{"compound": "ordered Hg0.5Zn0.5Se0.125S0.375Te0.5", "space_group": "Pm", "method": "DFT-PBE", "mixing enthalpy with respect to R3m HgZnSTe and R3m HgZnSeTe [meV/atom]": -1.429}
{"compound": "cubic TiSrO3", "system": "Ga_{Ti} defect, site fraction 1/8", "method": "DFT-PBEsol", "remark": "doubtful", "total magnetic moment per cell [Bohr magnetons]": 0.238, "largest local spin magnetic moment μ_spin [Bohr magnetons]": 0.019}
{"compound": "Hg3SeTe2", "space_group": "I-4m2", "system": "I_{Se} defect, site fraction 1/5", "method": "DFT (r2SCAN)", "lattice parameter along the a axis [angstrom]": 4.621, "unit-cell edge length c [angstrom]": 19.40, "⟨d⟩ from the doped site to its 4 NNs [angstrom]": 3.197, "ΔV_atom/V_atom [%]": 2.832}
{"compound": "niobium tungsten chromium nitride NbWCr2N2", "space_group": "P4/nmm", "system": "(100)-oriented surface, d_slab = 9.0 Å", "method": "SevenNet-l3i5 (machine-learned potential)", "surface energy per unit area [J m⁻²]": 2.49}
{"compound": "ordered Hf0.75Zr0.25N", "space_group": "C2/m", "method": "PET-OMat-S (machine-learned potential)", "atomic volume [A^3/atom]": 11.8}
{"compound": "ScAl3N4", "space_group": "Cm", "system": "(010) surface, 4.8 Å film", "method": "DFT-PBE", "surface energy per unit area [J m⁻²]": 1.81}
{"compound": "AlBP2", "space_group": "P-4m2", "method": "AM05", "remark": "doubtful: the cell and its end members may not have kept one structure", "mixing enthalpy with respect to F-43m BP and F-43m AlP [meV/atom]": 262.7}
{"compound": "zinc-blende HgSe", "space_group": "F-43m", "system": "Bi_{Se} defect, site fraction 1/16", "method": "DFT (r2SCAN)", "ΔE_sub [eV]": 1.61}
{"compound": "β-tin-type InSb", "space_group": "I-4m2", "system": "(100)-oriented surface, d_slab = 8.7 Å", "method": "DFT (LDA)", "density of states N(E) averaged over approximately E_F ± 0.2 eV [states/eV per atom]": 0.402}
{"compound": "palladium tantalum niobium selenide PdTaNbSe6", "space_group": "Cm", "method": "PBE+D3(BJ)", "density of states N(E) averaged over approximately E_F ± 0.2 eV [states/eV per atom]": 0.191}
{"compound": "zircon-type HfSiO4", "system": "(110)-oriented surface, d_slab = 4.7 Å", "method": "revPBE", "valence band maximum below the vacuum level [eV]": 7.60}
{"compound": "BiTlSeTe", "space_group": "R3m", "system": "(11-20)-oriented surface, d_slab = 4.4 Å", "method": "optB88-vdW", "electron affinity [eV]": 3.71}
{"compound": "wurtzite GaAs", "space_group": "P63mc", "measured": "GaAs (phase not stated): band gap = 1.42 eV (298 K, direct, intrinsic)", "method": "HSE06@PBE", "computed bandgap [eV]": 1.10}
{"compound": "SnSi2CGe2", "space_group": "Cm", "method": "DFT-PBEsol", "atomic volume [A^3/atom]": 19.1}
{"compound": "ZrTiO4", "space_group": "Pmn21", "system": "(100) surface, 7.8 Å film", "measured": "bulk ZrTiO4 (alloy, Pbcn): band gap = 3.65 eV (diffuse reflectance at room temperature)", "method": "hybrid DFT (HSE06)", "computed smallest valence-to-conduction band gap at the same k-point [eV]": 5.483}
{"compound": "ordered Al0.875Ga0.125", "space_group": "Fm-3m", "method": "DFT-PBEsol", "atomic volume [A^3/atom]": 16.1}